Computed values

Within r2SCAN, the (120) surface of Cd₄Se₃S [Pmn2₁, #31] is found to have a specific surface energy of 0.35 J m-2.
InSbS3 [R-3m] was studied in r2SCAN+rVV10, where its net magnetization equals 0.00 μ_B/atom.
Within Boltzmann equation in PET-MAD, on a structure that the potential relaxed and DFT didn't, ruthenium tin antimonide (Ru₃Sn₄Sb₃) [Im3̄m, #229] (temperature: 300, grain: 50) is found to have a MLIP-BTE ⟨κ_lat⟩ at room temperature of 3.20 W/m·K, a maximum directional lattice thermal conductivity κ_lat at room temperature (BTE with MLIP force constants) of 3.20 W/m·K, a κL along the lowest-κ direction at room temperature (MLIP, BTE) of 3.20 W/m·K, a ratio of largest to smallest principal lattice thermal conductivity at room temperature from the phonon Boltzmann equation with a machine-learnt potential of 1.00, a directionally averaged lattice thermal conductivity κL of the isotopically pure crystal at room temperature from the phonon BTE with an ML potential of 3.22 W/m·K and a MLIP-predicted mean relative line width of the phonon modes at room temperature from the Peierls-Boltzmann equation of 2.16 %.
Mg2Cu3Zn [R-3m] was studied in r2SCAN, where its bulk modulus K equals 98 GPa.
CuCrP₂S₆ [P2₁/c, #14] was studied in HSE06, where its theoretical Eg (direct) equals 2.32 eV.
KNa9In2O8 [Pnma] was studied in r2SCAN, where its enthalpy of formation equals -1.55 eV atom⁻¹.
Within r2SCAN, Zn₂SiAs₃ [Imm2, #44] is found to have a theoretical band gap Eg of 0.00 eV.
BeI2 [Pna21] was studied in r2SCAN, where its V/N equals 33.6 Å³ per atom. In experiments on BeI2 (Ibam), the volume is 34.29 Å³/atom (diffraction).
Within r2SCAN, calcium iron nitride (CaFeN) [P4/mmm, #123] is found to have an enthalpy of formation of -0.69 eV atom⁻¹.
The (112̄0) surface of rhenium iodide (ReI₃) [R3̄m, #166] was studied in r2SCAN, where its VBM depth below vacuum equals 5.74 eV.
Within r2SCAN+U, magnesium nickel oxide (MgNiO₂) [R3̄m, #166] is found to have a fully quasiharmonic direction-averaged coefficient of linear thermal expansion at room temperature (r²SCAN+U) of 10.4 10⁻⁶/K and a fraction of the positive contribution to thermal expansion canceled by modes with negative Grüneisen parameters at room temperature (r2SCAN+U) of 0.00 %.
Within r2SCAN, Si₃₁C₃₃ [P3m1, #156] is found to have a V/N of 10.2 Å³ per atom.
Y2Pd5Ga3 [Cmc21] was studied in r2SCAN, where its net magnetization equals 0.00 μ_B/atom.
Within r2SCAN0, calcium mercury oxide (Ca₉Hg₁₁O₂₀) [P1̄, #2] is found to have an enthalpy of formation of -1.68 eV atom⁻¹.
lithium copper niobium selenide (LiCu₂NbSe₄) [P4̄2m, #111] (temperature: 300) was studied in Boltzmann equation in PET-MAD, on a structure that the potential relaxed and DFT didn't, where its MLIP-BTE fraction of phonon thermal conductivity arising from intermode tunneling at room temperature equals 1.06 %, its four-phonon scattering rate normalized to the total rate for heat-carrying phonons at room temperature (BTE with MLP force constants) equals 21.3 %, its mean free path above which phonons carry half of the heat at room temperature (Boltzmann transport, machine-learned potential) equals 83.4 nm, its phonon thermal conductivity along a at room temperature from the BTE with MLIP force constants equals 7.10 W/m·K, its BTE-calculated LTC along the b axis at room temperature using a machine-learning force field (MLFF) equals 7.10 W/m·K and its lattice thermal conductivity κL in the c direction at room temperature from the phonon BTE with a machine learning interatomic potential equals 3.45 W/m·K.
CuZnS2 [I-42d] was studied in r2SCAN, from the optical spectrum, where its intraband plasma frequency equals 3.60 eV.
zirconium oxide (ZrO₂) [Pbca, #61] was studied in r2SCAN, where its ρ_calc equals 5.11 g cm⁻³, its energy relative to competing phases equals 61 meV per atom and its cohesive energy Ec equals 7.47 eV atom⁻¹. As measured, ZrO2 (phase not stated) has a density of 6.1 g/cm³ (structural zirconia ceramic) and a cohesive energy of 7.6 eV per atom.
Within r2SCAN, AgGa2Si2AsP4 [P1] is found to have a theoretical band gap Eg of 1.28 eV.
Within Boltzmann equation in r2SCAN+rVV10, with Pt's mass set to 58.7, PtSiS [P2₁3, #198] (temperature: 300, mass of: Pt, mass: 58.7) is found to have a share of κ_lat due to interband phonon tunnelling at room temperature (r2SCAN, Boltzmann equation, mass substitution on one element) of 0.29 %, a four-phonon contribution to the total scattering rate of heat-carrying phonons at room temperature with one element's mass modified (BTE, r2SCAN) of 2.5 %, a mean free path above which phonons carry half of the heat at room temperature (Boltzmann transport equation, r²SCAN, altered mass for one element) of 112.9 nm, an a-axis lattice thermal conductivity κ_lat at room temperature with mass substitution on one element (r2SCAN, phonon BTE) of 42.20 W/m·K, a r2SCAN lattice thermal conductivity κ_lat in the b direction at room temperature from the Boltzmann transport equation with one element's mass altered of 42.20 W/m·K and a c-axis lattice thermal conductivity at room temperature from the Boltzmann transport equation in r2SCAN with the atomic mass of one element altered of 42.20 W/m·K.
WBe2C2 [P63/mmc] (no spin) was studied in HSE06, where its enthalpy of formation equals -0.22 eV atom⁻¹.
TlLaSe2 [R-3m] (temperature: 600, bands: hse06, carriers: holes, doping: 19) was studied in strained cells' stresses (r2SCAN+rVV10), where its longitudinal elastic modulus (AMSET input) equals 70 GPa.
Within r2SCAN, Li3Hf4Ni4In3Sn [R3m] (temperature: 300) is found to have a largest eigenvalue of κ_lat (r2SCAN, phonon BTE, T = 300 K) of 8.23 W/m·K, an average LTC at room temperature excluding isotope scattering, from r2SCAN Boltzmann transport calculations of 8.09 W/m·K, a four-phonon (4ph) share of scattering among the phonons responsible for heat transport at room temperature from the Peierls–Boltzmann equation in r2SCAN of 4.9 %, a phonon MFP at 50% of cumulative κL at room temperature from the Boltzmann transport equation with r2SCAN of 66.1 nm, a κph,a (300 K, r2SCAN BTE) of 7.86 W/m·K and a κL along b at room temperature (r2SCAN, phonon BTE) of 7.86 W/m·K.
Within PBEsol, the (112̄3) surface of Mo₂SiAs [P6̄m2, #187] is found to have a specific surface energy of 2.36 J m-2.
CsAgIn2Te4 [C2/c] (temperature: 300) was studied in Boltzmann equation in r2SCAN+rVV10, where its direction-averaged lattice thermal conductivity κL at room temperature from dispersion-corrected r2SCAN equals 0.34 W/m·K, its smallest principal value of the lattice thermal conductivity tensor at room temperature from the Boltzmann transport equation with r²SCAN equals 0.24 W/m·K, its κph anisotropy ratio (max/min, 300 K, r2SCAN-BTE) equals 1.71, its mean fractional phonon linewidth at room temperature from r²SCAN Boltzmann transport calculations equals 4.12 % and its coherence fraction κC/(κP + κC) at room temperature from r2SCAN BTE calculations equals 44.38 %.